Calculated properties

HISS+SOC predicts that the (010) surface of Ga2AlAs3 (Cc) (10.4 Å film) has a calculated smallest direct gap of 2.182 eV. SCAN gives K2Sn3Te5 (C2/m) (remark: doubtful: the gap is so narrow that the bands may be crossed or inverted) a calculated smallest direct gap of 0.406 eV. r2SCAN+rVV10 gives a (101)-oriented Rb2NiBr4Cl2 surface (I4/mmm) (17.3 Å thick layer) (remark: doubtful: the gap is so narrow that the bands may be crossed or inverted) a calculated smallest direct gap of 0.239 eV. HSEsol predicts that a (100)-oriented ordered Ga0.4Al0.6N surface (C2/m) (9.8 Å thick layer) has a calculated smallest direct gap of 3.523 eV. As measured, Ga0.4Al0.6N (alloy, P63mc) has a band gap of 5.0 eV (film, 10 K, band-edge photoluminescence peak).